Within hybrid DFT (HSE06), NaVMoO6 (Cm) is found to have a calculated direct gap Eg^dir of 4.28 eV.
Within r2SCAN+rVV10, laitakarite (Bi4Se3) is found to have a D_calc of 8.30 g cm⁻³, a formation energy with respect to competing phases of 5 meV/atom, a cohesive energy (E_coh) of 2.92 eV atom⁻¹ and a density of states at the Fermi energy of 0.04 per eV per atom.
HfO12Si3Zr2 (Fddd, No. 70) was studied in DFT (r2SCAN), where its cell volume per atom equals 10.9 Å^3/atom.
Within DFT-PBE, CsO4Ru (I41/a, No. 88) is found to have a formation energy of -1.18 eV atom⁻¹.
Within DFT (r2SCAN), GaLi7Rh2 (Imma, No. 74) is found to have a formation energy of -0.20 eV atom⁻¹.
Within hybrid DFT (HSE06), CsCuTe4 (P212121) is found to have a calculated bandgap energy of 0.97 eV.
Within r2SCAN+rVV10, B27Bi8F9O36 (P1, No. 1) is found to have a K0 of 39 GPa.
Within DFT (r2SCAN), Mo3Zn (Pm-3n, No. 223) is found to have a modulus of rigidity (G) of 104 GPa and an elastic modulus of 272 GPa.
AgCuF5 (P-1, No. 2) was studied in DFT (r2SCAN), where its maximum local magnetic moment equals 1.05 Bohr magnetons, its saturation magnetisation μ_0M_s equals 0.00 T and its energetic preference for ferromagnetism over the lowest-lying alternative ordering equals -116.2 meV per magnetic atom.
B2P (R32) was studied in DFT-PBE, where its formation energy equals -0.02 eV atom⁻¹.
Within hybrid DFT (HSE06), LaLuO3 (R3c, No. 161) is found to have a calculated bandgap energy of 5.80 eV. When LaLuO3 (perovskite, Pnma) is measured, the optical gap is 5.6 eV.
Within DFT-PBE, AlErF6 (Imma, No. 74) is found to have a formation energy of -3.81 eV atom⁻¹.
Within hybrid DFT (HSE06), C3Na2O6 (C2/m, No. 12) is found to have a calculated direct gap Eg^dir of 5.11 eV and a D_calc of 1.71 g cm⁻³.
Within r2SCAN+U, Mn5O8 (R-3, No. 148) is found to have a cell volume per atom of 10.7 Å^3/atom. Experiment gives Mn5O8 (C2/m) a volume of 10.42 Å³/atom (diffraction).
Within DFT (r2SCAN), NbSiTc (P-62m, No. 189) is found to have a D_calc of 8.22 g cm⁻³, a formation energy with respect to competing phases of -102 meV/atom, a cohesive energy (E_coh) of 6.47 eV atom⁻¹ and a density of states at the Fermi energy of 0.79 per eV per atom.
Within r2SCAN+U, CoO4Te (I41md, No. 109) is found to have a D_calc of 6.22 g cm⁻³, a formation energy with respect to competing phases of 40 meV/atom and a density of states at the Fermi energy of 0.06 per eV per atom.